Simulation summary

Calculations on Y2Ga2AlBAs6 in No. 5 with HSE06 yield a theoretical band gap of 1.32 eV.
Calculations on K3RbGe2As4 in No. 8 with RS-DDH yield a theoretical band gap of 1.84 eV.
With HSE06+D3(BJ), we obtain for NbMoSe3Te in No. 156 ((0001) in-plane biaxial strain of -1%) a theoretical band gap of 0.00 eV.
Calculations on the tantalum germanide TaGe in No. 187 with HSE12s+SOC yield a theoretical band gap of 0.00 eV.
With HSEsol, we obtain for intermetallic MgNbZnNi in No. 216 a theoretical band gap of 0.00 eV.
Calculations on Ag2HgGeS2Se2 in No. 42 with PBEsol+D3 yield a theoretical band gap of 0.00 eV.
Calculations on silica (SiO2) in No. 20 ([100]–[010] shear strain: +2.4%) with r2SCAN yield a theoretical band gap of 6.33 eV. When unstrained SiO2 (phase not stated) is measured, the band gap is 9.0 eV (indirect).
With CAM-B3LYP+SOC, we obtain for Ba4Si2Se3S5 in No. 1 a theoretical band gap of 6.32 eV.
With HSE06, we obtain for Cs4Si2AsP3 in Cm a theoretical band gap of 1.95 eV.
Calculations on CsRbGeBr4 in No. 107 ((110) in-plane biaxial strain of -2%) with rMGGAC yield a theoretical band gap of 1.57 eV.
Calculations on intermetallic MoPd4 in No. 166 ((0001) in-plane biaxial strain of +1.5%) with PBEsol yield a theoretical band gap of 0.00 eV.
With HSE06, we obtain for CaCdCu4O6 in Pmm2 (+1.5% biaxial strain in the (100) plane) a theoretical band gap of 0.00 eV.
Calculations on Ga3AlPN3 in Pm (+1.6% uniaxial strain along [100]) with HISS yield a theoretical band gap of 1.27 eV.
With HISS, we obtain for the zirconium nitride Zr4N in No. 65 a theoretical band gap of 0.00 eV.
Calculations on MgZnSi2As4 in No. 7 with B1WC yield a theoretical band gap of 1.95 eV.
With r²SCAN0, we obtain for LaZnPO in No. 129 a theoretical band gap of 2.37 eV. In the lab, it shows a band gap of 1.5 eV (approximate).
Calculations on GaWO4F in No. 129 with HSE06 yield a theoretical band gap of 5.15 eV.
With DD-RSH-CAM+SOC, we obtain for the sodium lanthanum ruthenium hydride NaLaRuH6 in No. 216 a theoretical band gap of 4.66 eV.
With HSE06, we obtain for ZrTi3O2S2 in P3m1 a theoretical band gap of 0.00 eV.
Calculations on ZnZrIrNi in F-43m with BLYP+SOC yield a theoretical band gap of 0.00 eV.
Calculations on the zirconium germanide Zr3Ge in No. 221 with HSE06 yield a theoretical band gap of 0.00 eV. Experimentally, Zr3Ge (tP32 (Ti3P), P42/n) has a band gap of 0 eV (a metal, no gap).
Calculations on VIr2Zn in P4/mmm (at 2 GPa) with PBEsol yield a theoretical band gap of 0.00 eV.
Calculations on beta-silver aluminate ((001) in-plane biaxial strain of -1.2%) with HSE06 yield a theoretical band gap of 2.43 eV. Measurements on unstrained AgAlO2 (Pna21) find a band gap of 2.95 eV (powder).
With HSE06, we obtain for Rb3BrI2 in No. 164 a theoretical band gap of 4.76 eV.